Computed values

| compound | space group | system | method | remark | result | measured |
|---|---|---|---|---|---|---|
| cubic Cs3KH4 | Pm-3m | - | r2SCAN+D3(BJ) | - | hole mass (harmonic mean over directions) 0.671 m_e; highest zone-centre vibration of the computed cell 571.8 cm⁻¹ | - |
| monoclinic CsHTe | P21/m | - | r2SCAN meta-GGA | - | hole mass (harmonic mean over directions) 0.847 m_e | - |
| trigonal lithium indium telluride | P-3m1 | - | DFT (PBEsol) | - | lowest optical phonon at the zone centre (negative if imaginary) 85.12 cm⁻¹ | - |
| monoclinic Mo2TiSe6 | C2/m | - | HISS | - | calculated band gap 0.0 eV | - |
| trigonal HfTi3C2As2 | P3m1 | - | HSE06 hybrid DFT | - | density of states within about 0.2 eV of the Fermi level 0.503 states/eV per atom | - |
| monoclinic In2GaAlP4 | Pm | -2% uniaxial strain along [010] | HSE06 hybrid DFT | - | lowest optical phonon at the zone centre (negative if imaginary) 57.20 cm⁻¹ | - |
| triclinic HgGaAlS3Se | P1 | - | MS2 | doubtful: it includes the strain energy of another functional's geometry | energy of formation -0.7 eV per atom | - |
| FePd3 | I4/mmm | - | HISS | - | volume 15 Å³ per atom | - |
| tetragonal Zr2As | I4/mmm | +2% uniaxial strain along [001], other dimensions held | HSE06 hybrid DFT | - | density of states within about 0.2 eV of the Fermi level 0.463 states/eV per atom; energy relative to the unstrained cell 5.850 meV/atom; uniaxial stress, positive in tension 4.905 GPa | - |
| orthorhombic strontium peroxide | Cmcm | -1% uniaxial strain along [100] | B3LYP | - | calculated band gap 4.7 eV | - |
| orthorhombic NbTi3Si4 | Pmm2 | - | r2SCAN meta-GGA | - | density 4.793 g/cm³; mean distance to the nearest neighbour 2.664 Å; lattice constant a 2.892 Å; lattice constant b 8.380 Å; lattice constant c 4.987 Å; mean distance from the Nb site to its 12 nearest neighbours 2.793 Å | - |
| CoPt2Cu | Pmmm | - | DFT (PBEsol) | - | energy of formation -0.1 eV per atom | - |
| LuInV2O8 | I-4m2 | - | HSE06 hybrid DFT | - | calculated band gap 4.3 eV | - |
| monoclinic Fe2Ta2Te5Se | Pm | - | r2SCAN meta-GGA | - | density of states within about 0.4 eV of the Fermi level 0.495 states/eV per atom; spin polarisation near the Fermi level -41.77 %; largest spin moment on one atom 2.723 μB | - |
| orthorhombic TaMoGe2Si2 | Amm2 | - | HSE06 hybrid DFT | without LO-TO splitting | top optical phonon 347 cm⁻¹ | - |
| triclinic KGaGeSeS3 | P1 | - | PET-OMat-S+D3(BJ) (machine-learned potential) | - | volume 27 Å³ per atom | - |
| rhombohedral Ta3NbSe8 | R-3m | - | vdW-DF-cx | - | density of states within about 0.4 eV of the Fermi level 0.509 states/eV per atom | - |
| Sn2S3Te | C2/m | - | DFT-LDA | - | volume 25 Å³ per atom | - |
| orthorhombic Ge2N2O | Cmc21 | +1.6% biaxial strain in the (001) plane, other dimensions held | r2SCAN meta-GGA | - | energy relative to the unstrained cell 4.914 meV/atom; mean in-plane stress, positive in tension 3.583 GPa | - |
| tetragonal Mg2PbSe4 | I-42m | - | PET-OMat-S (machine-learned potential) | - | shear modulus (Hill average) 10.90 GPa; Young's modulus (Hill average) 27.64 GPa; elastic constant C11 26.70 GPa; elastic constant C12 12.01 GPa; elastic constant C13 18.24 GPa; elastic constant C33 33.88 GPa | - |
| rhombohedral NaCuAl2O4 | R-3m | 1 + 1 superlattice | CAM-B3LYP | - | calculated band gap 7.0 eV | - |
| orthorhombic La2NiSb | Amm2 | - | HSE06 hybrid DFT | - | energy of formation -0.8 eV per atom | - |
| rhombohedral Ba2LaRuO6 | R-3 | +1.5% biaxial strain in the (0001) plane, other dimensions held | HISS | not the ground state | calculated band gap 3.2 eV | - |
| tetragonal SrIrSn | P4/nmm | - | HSE06 hybrid DFT | - | calculated band gap 0.0 eV | - |
| triclinic Sr2Sc2Si2PN5 | P1 | - | MACE-MPA-0+D3(BJ) (machine-learned potential) | - | bulk modulus 92 GPa | - |
| rhombohedral Y4Ga2Al | R-3m | on the lattice of Ca4Ga2Al | DFT (PBEsol) | doubtful | resistivity from phonons at 300 K (in the basal plane) 232.5 μΩ cm; resistivity from phonons at 300 K (along c) 163.7 μΩ cm; electron-phonon coupling constant λ 0.599; electrons' mean free path at 300 K 1.634 nm | - |
| tetragonal Al2BSb3 | I-4m2 | - | B3LYP | - | calculated smallest direct gap 1.345 eV | - |
| tetragonal GeSi7 | P-4m2 | - | DFT (PBEsol) | - | volume 20 Å³ per atom | - |
| Ba2RuBO6 | Fm-3m | - | r2SCAN meta-GGA | not the ground state | energy of formation -1.8 eV per atom | - |
| orthorhombic InGa4As5 | Imm2 | - | r2SCAN+D3(BJ)-ATM | - | energy of formation -0.4 eV per atom | - |
| 4H-tin disulfide | - | -1.2% uniaxial strain along [11-20] | HSEsol | - | calculated band gap 2.0 eV | unstrained SnS2 (4-layer polytype, P63mc): band gap 2.22 eV (optical absorption) |
| rhombohedral In3AlSe6 | R3 | +0.75% biaxial strain in the (0001) plane | SevenNet-0 (machine-learned potential) | without LO-TO splitting | top optical phonon 238 cm⁻¹ | - |